DFT results

| Crystal | Symmetry | System | Method | Remark | Result | measured |
|---|---|---|---|---|---|---|
| HgZnS2 | P3m1 | - | SevenNet-0 (machine-learned potential) | - | E_form -0.4 eV/atom | - |
| Pd | Fm-3m | - | LAK | - | atomic volume 16 Å³ per atom | volume 14.71 Å³/atom (diffraction) |
| W2Mo2S3Se5 | P3m1 | +1.5% biaxial strain in the (0001) plane | rSCAN | - | electron effective mass m* 0.70 m_0 | - |
| ordered Mg0.5Cd0.5Ga2O4 | F-43m, #216 | uniaxial [110] strain of +1% | AM05 | doubtful | directional harmonic mean hole mass ⟨1/mh*⟩⁻¹ 2.901 m_0 | - |